Simulation summary

Task: estimate the PET-OMat-S (machine-learned potential) result for BaSrTe6Zr2 [P-6m2] (remark: without LO-TO splitting).
Answer: highest zone-center phonon 219 cm⁻¹

Task: estimate the r²SCAN result for half-Heusler titanium cobalt antimonide (uniaxial strain ∥ [110]: -1.2%) (remark: without LO-TO splitting).
Answer: highest zone-center phonon 267 cm⁻¹
When unstrained TiCoSb (half-Heusler, F-43m) is measured, the highest zone-centre phonon is 264 cm⁻¹ (300 K, Raman spectroscopy).